DFT results

| Formula | Symmetry | System | experiment | Functional | V/N [Å³/atom] |
|---|---|---|---|---|---|
| ZrNiSi₃ | Cmmm | pressurized to 12 GPa | - | DFT (PBEsol) | 13.8 |
| PtIr3Ge2 | P-6m2 | - | - | DFT (r2SCAN) | 14.6 |
| AgCoF4 | Cmmm | - | - | CHGNet 0.3.0 (machine-learned potential) | 14.0 |
| Ti₃Ru | P4/mmm | - | - | DFT-LDA | 14.8 |
| NpCu₄Al₈ | I4/mmm | (001) plane strained biaxially by +1.5% | - | PET-OMat-S (machine-learned potential) | 15.6 |
| Sc₂CI₂ | P3̄m1 | - | - | HSE06+D3 | 23.3 |
| C6H12N3OP | R3m | - | volume = 7.89 Å³/atom (diffraction) | rVV10 | 7.8 |
| TiNb₂MoS₈ | Imm2 | - | - | r²SCAN+D3(BJ) | 19.0 |